| Crystal | Symmetry | System | Method | Remark | Result | experimental value |
|---|---|---|---|---|---|---|
| La1 Pt2 Sc1 Zn1 | I-4m2 | - | PET-OMAD-S (machine-learned potential) | - | G_VRH 11.99 GPa; E_VRH 34.64 GPa; elastic modulus C11 111.3 GPa; elastic modulus C12 107.3 GPa; elastic modulus C13 85.72 GPa; elastic modulus C33 160.2 GPa | - |
| Cd2 Mg1 S2 Se1 | Imm2 | at 2 GPa | DFT-r2SCAN | - | lowest Γ-point phonon frequency excluding acoustic modes (imaginary reported as negative) 47.00 cm^-1 | - |
| InGaAlBN4 | I-4 | - | rev-vdW-DF2 | - | average volume per atom 10.7 A^3/atom | - |
| Sn2SiGe3 | Imm2 | - | SevenNet-l3i5 (machine-learned potential) | - | ΘD (elastic) 217.2 K | - |
| ordered Ba1.5Sr0.5MgP2 | Cm | - | DFT (LDA) | - | calculated bandgap energy 0.89 eV | - |
| Ge3 N2 O3 | Cmcm | - | DFT-PBEsol | without LO-TO splitting | top zone-centre optical mode 844 cm^-1 | - |
| Au1 Sc1 Se2 | R3m | - | DFT-PBEsol | - | average volume per atom 22.8 A^3/atom | - |
| Pt2CuGa | Fm-3m | - | r²SCAN+D3(BJ)-ATM | - | calculated bandgap energy 0.00 eV | - |
| ordered AlAs0.2Sb0.8 | Imm2 | - | DFT-r2SCAN | - | lowest Γ-point phonon frequency excluding acoustic modes (imaginary reported as negative) 59.06 cm^-1; lattice thermal conductivity at 300 K, averaged over x, y and z 37.43 W/(m K); average lattice thermal conductivity of the isotopically pure crystal at 300 K 38.51 W/(m K) | - |
| O1 Rb2 Se2 Zn2 | C2/m | - | DFT-PBEsol | - | hole effective mass (harmonic mean over directions) 0.572 m_e; G_VRH 18.55 GPa; E_VRH 46.31 GPa; maximum zone-centre vibrational frequency of the computational cell 636.2 cm^-1; isotropic Poisson ratio (VRH) 0.248; vL (polycrystal) 3.391 km s⁻¹ | - |
| O2 P4 S2 Se1 Te1 | Cm | - | HSE06+D3(BJ) | - | effective mass of electrons 0.28 m_e | - |
| wurtzite indium(III) arsenide | P6_3mc | -1% uniaxial strain along [11-20] | DFT (LDA) | - | average volume per atom 27.5 A^3/atom | unstrained InAs (F-43m): volume 27.79 Å³/atom (diffraction) |